{"formula": "Na2Pb3Br8", "sg": "C2/m", "xc": "HSE06", "calculated least direct gap [eV]": 3.81}
{"formula": "KGdPdO3", "sg": "C2/m", "xc": "HSE06", "calculated least direct gap [eV]": 2.71}
{"formula": "Cs2Ni(NO3)4", "sg": "P-1", "xc": "HSE06", "calculated least direct gap [eV]": 4.97, "calculated band gap with spin-orbit coupling [eV]": 4.94}
{"formula": "Te5O4F22", "sg": "I41/a", "xc": "HSE06", "calculated least direct gap [eV]": 5.42}
{"formula": "Ag2CuPS4", "sg": "Pmn21", "xc": "HSE06", "calculated least direct gap [eV]": 2.18, "calculated band gap with spin-orbit coupling [eV]": 2.18}
{"formula": "Rb2LiGaF6", "sg": "R-3m", "xc": "HSE06", "calculated least direct gap [eV]": 9.02}
{"formula": "Sm2MnTiO6", "sg": "P21/c", "xc": "r2SCAN+U", "remark": "4f levels left out", "calculated least direct gap [eV]": 2.17}
{"formula": "LiCaSb", "sg": "F-43m", "xc": "HSE06", "calculated least direct gap [eV]": 1.97}
{"formula": "chalcopyrite CuBSe2", "sg": "I-42d", "xc": "HSE06", "calculated least direct gap [eV]": 2.36}
{"formula": "In6WO12", "sg": "R-3", "xc": "HSEsol", "calculated least direct gap [eV]": 3.83, "calculated band gap with spin-orbit coupling [eV]": 3.83, "density [g/cm³]": 7.77, "energy above competing phases [meV/atom]": 12}
{"formula": "maricite NaNiPO4", "sg": "Pnma", "xc": "r2SCAN+U", "calculated least direct gap [eV]": 3.78}
{"formula": "tetragonal PdS", "xc": "r2SCAN+rVV10", "calculated least direct gap [eV]": 0.30, "calculated band gap with spin-orbit coupling [eV]": 0.17, "expt.": "band gap = 1.6 eV, band gap = 1.6 eV (approximate, n-type)"}
{"formula": "CuHg2GaTe4", "sg": "I-42m", "xc": "HSE06+D3", "calculated least direct gap [eV]": 0.77, "calculated band gap with spin-orbit coupling [eV]": 0.48, "density [g/cm³]": 7.30, "energy above competing phases [meV/atom]": 13}
{"formula": "forsterite (Mg2SiO4)", "sg": "Pnma", "xc": "HSE06", "calculated least direct gap [eV]": 6.70, "density [g/cm³]": 3.23, "energy above competing phases [meV/atom]": -31, "expt.": "optical gap = 7.5 eV (forsterite, single crystal, onset of absorption, possibly excitonic, band gap may be higher, optical transmission), density = 3.21 g/cm³ (forsterite, given as specific gravity)"}
{"formula": "Cd2SeS", "sg": "P3m1", "xc": "HSE06", "calculated least direct gap [eV]": 1.73}
{"formula": "pyrochlore Sm2Sn2O7", "xc": "HSE06", "remark": "4f levels left out", "calculated least direct gap [eV]": 4.51}
{"formula": "ScSe2", "sg": "C2/m", "xc": "HSE06", "calculated least direct gap [eV]": 2.04}
{"formula": "PtSnTe", "sg": "Pca21", "xc": "r²SCAN", "calculated least direct gap [eV]": 0.25}
{"formula": "Ba5Nb2O9(O2)", "sg": "C2/c", "xc": "HSE06", "calculated least direct gap [eV]": 4.24, "calculated band gap with spin-orbit coupling [eV]": 4.23, "density [g/cm³]": 5.97, "energy above competing phases [meV/atom]": 10}
{"formula": "Bi12SnO20", "sg": "I23", "xc": "HSE06", "calculated least direct gap [eV]": 3.97}
{"formula": "CsCdInTe3", "sg": "Cmcm", "xc": "HSE06", "calculated least direct gap [eV]": 0.80, "calculated band gap with spin-orbit coupling [eV]": 0.59, "expt.": "CsCdInTe3 (C2/c): band gap = 1.78 eV (direct)"}
{"formula": "Zn2As2O7", "sg": "C2/m", "xc": "HSE06", "calculated least direct gap [eV]": 4.67, "density [g/cm³]": 4.94, "energy above competing phases [meV/atom]": 18}
{"formula": "K2Ca6Si4O15", "sg": "P2/c", "xc": "HSE06", "calculated least direct gap [eV]": 6.66}
{"formula": "ScInN2", "sg": "Pmma", "xc": "HSE06", "calculated least direct gap [eV]": 2.09}
{"formula": "Ba2MnGe2O7", "sg": "P-421m", "xc": "HSE06", "calculated least direct gap [eV]": 3.51}
{"formula": "BeP2", "sg": "C2/c", "xc": "HSE06", "calculated least direct gap [eV]": 1.65}
{"formula": "NaNbO3", "sg": "Pmc21", "xc": "HSE06", "calculated least direct gap [eV]": 3.83, "expt.": "optical gap = 3.52 eV (at an unstated temperature, from a diffuse-reflectance Tauc plot, on a powder)"}
{"formula": "Tm2CuGe2O8", "sg": "Cm", "xc": "HSE06", "remark": "4f levels left out", "calculated least direct gap [eV]": 4.17}
{"formula": "Ge4TeSe3", "sg": "Pmn21", "xc": "HSEsol", "calculated least direct gap [eV]": 0.78, "calculated band gap with spin-orbit coupling [eV]": 0.67, "density [g/cm³]": 5.80, "energy above competing phases [meV/atom]": 61}
{"formula": "Ag3AsS4", "sg": "Pmn21", "xc": "HSE06", "calculated least direct gap [eV]": 1.75, "calculated band gap with spin-orbit coupling [eV]": 1.71}
{"formula": "SrFeIrO6", "sg": "P312", "xc": "HSE06", "calculated least direct gap [eV]": 1.36}
{"formula": "hexagonal WSi2", "sg": "P6222", "xc": "HSE06", "calculated least direct gap [eV]": 1.14, "calculated band gap with spin-orbit coupling [eV]": 0.40, "expt.": "WSi2 (hexagonal, P6222): band gap = 0.4 eV (film, resistivity vs temperature)"}